crystal, space group, case, theory, volume per atom [Å³/atom], observed
monoclinic Lu2O3, C2/m, -, r²SCAN, 12.8, Lu2O3 (I213): volume = 13.94 Å³/atom (diffraction)
Cs2LiScBr6, #164, -, r²SCAN, 33.2, -
Cu2MgSe2, #164, -, HSEsol, 17.4, -
olivine lithium cobalt(II) phosphate, -, -, r²SCAN+U, 10.1, "volume = 10.11 Å³/atom (300 K, diffraction)"
K3NCl6, #12, -, r²SCAN, 30.2, -
Ba2RuPo6, #225, -, r²SCAN+rVV10, 33.7, -
BaRuO4, #9, -, r²SCAN, 16.5, -
Ca2NiMnO6, #14, -, GGA-PBE, 10.5, -
TmZrPd4Sn2, #166, -, GGA-PBE, 18.8, -
Sr2CuO2I, #166, -, r²SCAN+rVV10, 23.6, -
Ga5Al4As5Te6, #5, -, r²SCAN, 27.1, -
Na2Au3Sn, #194, spin-unpolarized, r²SCAN, 21.2, -
alpha-sodium manganese(III) oxide, #12, -, GGA-PBE, 11.2, volume = 10.70 Å³/atom (diffraction)
silylpotassium, #160, -, r²SCAN, 18.4, KSiH3 (Pnma): volume = 16.26 Å³/atom (diffraction)
V4Ni7Sb4, #111, -, r²SCAN, 14.4, -
Ba7Cu3H17, P63mc, -, r²SCAN, 16.6, -
Mn5Fe3As4, P-42m, -, GGA-PBE, 13.6, -
KI3, I-4m2, -, GGA-PBE, 57.1, -
Zr6RuSn2, P-3m1, -, r²SCAN, 21.9, -
Gd2NHCl2, #115, -, GGA-PBE, 20.0, -
Cs2CuMnF6, #139, -, r²SCAN+U, 16.4, -
SrPa2O6, #15, -, HSE, 13.4, -
Rb2HgPdCl6, #139, -, r²SCAN+rVV10, 27.9, -
strontium metatantalate, #162, -, r²SCAN, 14.4, SrTa2O6 (Pnma): volume = 13.12 Å³/atom (diffraction)
La(CN2)F, #11, -, r²SCAN+rVV10, 13.3, -
TlCo3TeO8, #166, -, r²SCAN+rVV10, 14.6, -
MnCr2S4, Pm, -, r²SCAN, 18.0, MnCr2S4 (Fd-3m): volume = 18.45 Å³/atom (diffraction)
Sc2Fe3Ir, R-3m, -, r²SCAN, 15.3, -
Bi2B2O3Te3, #2, -, r²SCAN+rVV10, 22.8, -
Ba5IrCdPb, Fmmm, -, r²SCAN, 40.0, -
MnUO4, Imma, -, GGA-PBE, 13.0, volume = 13.06 Å³/atom (diffraction)
Cs3PtF, #167, -, r²SCAN, 35.7, -